Simulation summary

[PBEsol] LuHfNO₂ (#74), P = 2.5 GPa: mh* (harmonic average over directions) = 0.342 m_e
[AM05] Ta4MoRuC2N4 (Cm), +1% biaxial strain in the (001) plane: N(E) within ~0.4 eV of EF = 0.438 states/eV per atom, strain energy = 3.176 meV/atom, mean in-plane normal stress in the tension-positive convention = 4.466 GPa
[PBEsol] cubic SFMO: magnetic moment = 0.4 μ_B/atom [measured: Sr2FeMoO6 (I4/m): saturation moment per atom = 0.345 μB (polycrystal, 8 K, SQUID magnetometry)]
[MACE-MPA-0 (machine-learned potential)] AgCuPS₄ (#82), under biaxial strain of -1.5% in the (001) plane: volume per atom = 22 A^3/atom
[LDA] Rb₂AuCuSe₂ (#12): electron effective mass = 0.32 m_e
[PBEsol] W₅Mo₇ (#10), under biaxial strain of +2% in the (001) plane: reflectance R at λ = 589 nm = 59.40 %, n at 193 nm = 0.885
[vdW-DF2] Fe₂CoPt₃ (#65), P = 10 GPa: N(E) within ~0.4 eV of EF = 0.986 states/eV per atom, spin polarization near the Fermi level = -34.06 %, maximum site-projected spin moment = 2.822 μ_B
[MACE-MPA-0 (machine-learned potential)] KLaHf₂O₆ (#38), relaxed from the Cm phase: E_form = -3.5 eV/atom
[MACE-MPA-0 (machine-learned potential)] RhPtCuAl₆ (#99): incompressibility = 118 GPa
[HSE06+D3] TiSHBr (#160), with the lattice vectors of TiSHCl: calculated band gap = 1.9 eV
[r2SCAN] Mn₆Fe₃Co₂Ni (#8), under biaxial strain of +1% in the (001) plane: lattice constant a = 8.993 Å, unit-cell edge length b = 7.375 Å, unit cell dimension c = 8.503 Å, mass density = 9.084 g/cm3, mean NN distance = 2.386 Å, minimum first-shell distance around Ni = 2.416 Å
[r2SCAN] Mg₂AgAlTe₄ (#121), -1.5% (100) biaxial strain, out-of-plane dimension fixed: electron effective mass = 0.18 m_e
[r²SCAN+rVV10] Mg₂Ge₃ZnS₆ (#10), P = 6 GPa: N(E) within ~0.4 eV of EF = 0.047 states/eV per atom
[PBEsol] Si₅Ge₄Sn (#44), uniaxial strain ∥ [001]: +2.4%, transverse dimensions constant (remark: doubtful: the gap is so narrow that the bands may be crossed or inverted): calculated band gap = 0.1 eV
[HLE16] In6S2OSe6 (Imm2): electron effective mass = 0.34 m_e
[vdW-DF2] Ti2TaNbCo4Al4 (Cm): volume per atom = 15 A^3/atom
[BLYP] CsKZn2As2 (P-3m1): incompressibility = 30 GPa
[r2SCAN] HfTi3Se8 (C2/m), -0.75% biaxial strain in the (001) plane: volume per atom = 22 A^3/atom
[PBEsol] CrFe3Te4 (P-43m): magnetic moment = 0.9 μ_B/atom
[r2SCAN] IrInS₄ (#10), with the lattice vectors of IrAuS₄: shear modulus (VRH average) = 35.08 GPa, VRH-averaged elastic modulus E = 87.71 GPa, Voigt-Reuss-Hill Poisson ratio ν_VRH = 0.250, isotropic aggregate VP = 4.069 km s⁻¹, shear sound speed (polycrystalline) = 2.349 km s⁻¹
[HSE06+D3] C₁₀H₇P₃ (#2): calculated band gap = 2.5 eV
[PBEsol] ZrV₂S (#63): N(E) within ~0.2 eV of EF = 0.573 states/eV per atom, shear modulus (VRH average) = 107.5 GPa, VRH-averaged elastic modulus E = 270.0 GPa, Voigt-Reuss-Hill Poisson ratio ν_VRH = 0.256, isotropic aggregate VP = 7.090 km s⁻¹, shear sound speed (polycrystalline) = 4.060 km s⁻¹
[DD-RSH-CAM] Ag₂AsOF₅ (#44), +2% (001) biaxial strain, out-of-plane dimension fixed: reflectance R at λ = 589 nm = 2.738 %, n at 589 nm = 1.397, optical extinction coefficient at a wavelength of 589 nm = 0.000, n at 193 nm = 1.490, optical extinction coefficient at a wavelength of 193 nm = 0.000
[LDA] TiMo₃SSe₇ (#8): N(E) within ~0.4 eV of EF = 0.376 states/eV per atom
[MS1] NaNdO₂ (#166), P = 9 GPa: maximum site-projected spin moment = 2.613 μ_B
[PBEsol] YScTl₂S₄ (#10) (remark: without LO-TO splitting): ω_max(Γ) = 282 cm⁻¹
[MACE-MPA-0 (machine-learned potential)] TaTi₂O₆ (#162), P-31m chemical order, 33% hetero-pairs: E_form = -3.0 eV/atom
[PBEsol] SiGe4 (R-3m), at 3 GPa: volume per atom = 21 A^3/atom
[B1WC] beta-krypton difluoride, P = 2 GPa: calculated direct gap Eg,dir = 4.982 eV
[HSE06] Mg₂Al₂MnS₆ (#12): calculated band gap = 2.3 eV
[optB88-vdW] NbSn₂Se₆ (#12), P = 0.5 GPa: N(E) within ~0.2 eV of EF = 0.253 states/eV per atom
[AM05] GaPbBi₂ (#225), with the lattice vectors of GaSnBi₂ (remark: doubtful): N(E) within ~0.2 eV of EF = 0.629 states/eV per atom, mean carrier speed at the Fermi energy = 9.596 10⁵ m/s